We ran PBE on rhombohedral BaAl2B2O7 (R32) and found that its conduction-band effective mass is 0.54 mₑ. We ran PBEsol on a (110)-oriented L21-TiNi2Al surface (6.3 Å film) (remark: doubtful: it includes the strain energy of another functional's geometry) and found that its surface energy σ is 2.03 J/m^2. When GaAlPSb (R3m) is calculated with PBEsol, the a-axis length is 4.099 Å and the c-axis length is 20.19 Å. We ran r2SCAN on a (11-20)-oriented rhombohedral Ta2BP surface (R-3m) (10.0 Å film) and found that its surface energy σ is 2.56 J/m^2. When monoclinic PdPtS2 (P2/m) is calculated with MACE-MPA-0 (machine-learned potential), the isotropic shear modulus μ (Hill approximation) is 25.79 GPa, the modulus of elasticity (Hill average) is 71.75 GPa, the Poisson's ratio from the Hill-averaged bulk and shear moduli is 0.391, the polycrystalline P-wave velocity is 4.269 km s⁻¹, the polycrystalline transverse sound velocity is 1.806 km s⁻¹ and the elastic-constant Debye temperature TD is 227.1 K. We ran PET-OMAD-S (machine-learned potential) on C-site N (next to 3 Si and 1 Ta) in rhombohedral TaSiC2 (R3m) (1 in 14) and found that its substitutional energy is -1.51 eV. We ran PBE+D3 on a sheet of BiSbSeTe2 (P21/m) (1 layer) and found that its IP is 5.14 eV. We ran PBE+D3(BJ) on monoclinic TaWTe4 (Cm) and found that its a-axis length is 13.53 Å, its cell length b is 3.579 Å, its c-axis length is 6.185 Å, its ρ_calc is 9.825 g/cm^3, its mean NN distance is 2.730 Å and its β (conventional cell) is 98.89 °. We ran r2SCAN on monoclinic CdAl2S4 (C2) and found that its conduction-band effective mass is 0.29 mₑ. We ran rev-vdW-DF2 on Zr-site Hf in tetragonal ZrMo2 (I4_1/amd) (under -0.8% of biaxial strain in the (001) plane, 1 in 8) and found that its density of states within about 0.4 eV of the Fermi energy is 0.618 states/eV per atom. We ran LDA on a (0001) film of Rh (about 11 Å thick) and found that its calculated Eg is 0.00 eV. We ran LDA on a neutral Ga-on-S antisite in Ga4TeSe2S (P3m1) (32-atom cell, from the pure elements) (remark: doubtful: it includes the strain energy of another functional's geometry) and found that its formation energy is 2.81 eV. When a two-dimensional structure of trigonal Ge2Sc2Se5 (P-3m1) (2 layers) is calculated with HSE06, the IP is 5.99 eV. We ran PBEsol on cubic CaSn3S4 (Pm-3m) and found that its ρ_calc is 4.648 g/cm^3, its mean NN distance is 2.861 Å, its a-axis length is 5.722 Å and its average bond length from S to its 6 closest atoms is 2.861 Å. When rock-salt AlAs (Fm-3m) is calculated with PBEsol, the density of states within about 0.2 eV of the Fermi energy is 0.396 states/eV per atom and the mean Fermi speed is 7.587 10⁵ m/s. We ran rev-vdW-DF2 on Sn8SSe5Te2 (Pm) and found that its average bond length from Sn to its 3 closest atoms is 2.851 Å. We ran PET-OMat-S (machine-learned potential) on tetragonal TiNbRu2 (P4/mmm) and found that its single-crystal elastic constant C44 is 83.65 GPa. We ran PBEsol on Li2TaNbO6 (R3) and found that its V/N is 11.1 Å3/atom. When the (100) surface of Si2CGe (Pmn21) (10.1 Å film) is calculated with PBE, the IP is 5.00 eV. When a two-dimensional structure of tolbachite (CuCl2) (3 layers) is calculated with PBE+D3(BJ), the cleavage energy Ecl is 0.22 J/m^2. When Ru2GeSi (P21) is calculated with PET-MAD-S 1.6 (machine-learned potential), the bulk modulus is 156 GPa. We ran revTPSS on a two-dimensional structure of 2H-WS2 (P6_3/mmc) (2 layers) and found that its electron affinity is 3.93 eV. In experiments on WS2 (R3m), the electron affinity is 3.62 eV (film, 1 layer, inverse photoemission with UPS). When a (311)-oriented cubic Mg2Ge surface (9.6 Å film) is calculated with r2SCAN, the work function Φ is 4.02 eV. We ran PBE+D3(BJ) on a two-dimensional structure of monoclinic ordered In0.5Ga0.5Se (Cm) (1 layer) and found that its electron affinity is 4.15 eV. We ran SevenNet-l3i5 (machine-learned potential) on trigonal TiSiCSn (P3m1) and found that its V/N is 18.7 Å3/atom. We ran r2SCAN on orthorhombic In3PSb2 (Imm2) (remark: doubtful: it includes the strain energy of another functional's geometry) and found that its E_form is -0.26 eV atom⁻¹. When a two-dimensional structure of 1T-HfSe2 (P-3m1) (1 layer) is calculated with PBE0@PBE, the calculated Eg is 1.98 eV. As measured, bulk HfSe2 (CdI2 type, P-3m1) has a band gap of 1.13 eV (indirect, optical absorption). When monoclinic Zr2NbMoC4 (C2/m) is calculated with PBE, the minimum nearest-neighbour distance is 2.228 Å. We ran revPBE on substitutional Pb in beta-Sn (I4_1/amd) (12.5% Pb) and found that its density of states within about 0.4 eV of the Fermi energy is 0.503 states/eV per atom. When a (110)-oriented Nowotny–Juza LiMgAs surface (4.4 Å film) is calculated with HSE06@PBE, the IP is 4.94 eV. We ran PBE on Pd-site Li (next to 3 Ni and 9 Pd) in rhombohedral Pd3Ni4 (R-3m) (16.7% Li) and found that its density of states within about 0.4 eV of the Fermi energy is 1.404 states/eV per atom, its spin polarization near the Fermi level is -53.25 %, its total spin magnetic moment of the cell is 5.975 μ_B and its largest atomic spin magnetic moment is 0.785 μ_B. We ran PBEsol on a (10-10)-oriented hexagonal NiTe surface (6.9 Å film) and found that its density of states within about 0.2 eV of the Fermi energy is 0.542 states/eV per atom.